Q: What does PBE give for WC-type niobium nitride?
A: The bulk modulus is 313 GPa.
In the lab, NbN (hexagonal epsilon, P63/mmc) shows a bulk modulus of 373 GPa (ceramic, 300 K, ultrasonic measurements).

Task: estimate the PET-OMat-S (machine-learned potential) result for a neutral Sb-on-As antisite defect (SbAs) in ordered InP₀.₅As₀.₂₅Sb₀.₂₅ (Pm, No. 6) (32-atom cell, from the pure elements).
Answer: formation energy 0.4 eV

Q: What does PBE give for the (11-20) surface of LiAgCl2 (R-3m) (3.7 Å film)?
A: The ionization energy is 7.1 eV.

Q: What does PBEsol give for the (010) facet of MgAl₅ (C2/m, No. 12) (8.8 Å film)?
A: The density of states within about 0.2 eV of the Fermi level is 0.438 states/eV per atom.

Q: What does r²SCAN+rVV10 give for a neutral Se monovacancy (VSe) (site 2 of 3) in TaMoSe₃Te (P3m1, No. 156) (24-atom cell, from the pure elements) (remark: doubtful: it includes the strain energy of another functional's geometry)?
A: The formation energy is 3.6 eV.

Q: What does PBE0@PBE give for the (010) surface of GaB2N2As (Cm) (9.1 Å film) (remark: doubtful: the cells may differ in a second way, such as a distortion that only some of them made, so their differences needn't come from the stated change)?
A: The calculated smallest direct gap is 2.970 eV.

Task: estimate the revPBE result for a nanosheet of Ga₆Te₄SeS (remark: doubtful: it includes the strain energy of another functional's geometry).
Answer: formation energy -0.4 eV per atom

Q: What does PET-OMat-S (machine-learned potential) give for a neutral Nb interstitial (Nbᵢ) in Ti₃NbAl₂C₂ (P3m1, No. 156) (32-atom cell, from the pure elements)?
A: The formation energy is 3.3 eV.

Task: estimate the r2SCAN result for a film with its surfaces parallel to the (112̄0) planes of vanadium monoselenide (VSe) (about 7 Å thick, with S for the outermost Se) (remark: doubtful).
Answer: work function 4.3 eV

Task: estimate the PET-OMat-S (machine-learned potential) result for Li₄MgBi₃ (I4/mmm, No. 139).
Answer: formation energy -0.3 eV per atom

Task: estimate the RPBE result for a sheet of HfSnTe2Se2.
Answer: calculated band gap 0.0 eV

Task: estimate the PBE result for Co₃Al₂Fe (P3̄m1, No. 164).
Answer: formation energy -0.4 eV per atom

Task: estimate the r2SCAN result for the (11-20) surface of wurtzite MgTe (P63mc) (9.1 Å film).
Answer: calculated band gap 3.3 eV
As measured, bulk MgTe (β, wurtzite, P63mc) has a band gap of 3.49 eV (direct).

Q: What does PBEsol give for the (001) facet of monoclinic lanthanum tantalate (P2₁/c, No. 14) (7.6 Å film)?
A: The mean distance to the nearest neighbour is 1.978 Å, the distance between the film's outermost nuclei is 6.932 Å and the shortest distance between two atoms is 1.840 Å.

Q: What does PBE give for the (110) facet of PbGe (F4̄3m, No. 216) (4.6 Å film)?
A: The electron affinity is 4.0 eV.

Task: estimate the PBE result for the (110) facet of germanium dioxide (GeO₂) (C222₁, No. 20) (4.4 Å film).
Answer: electron affinity 4.6 eV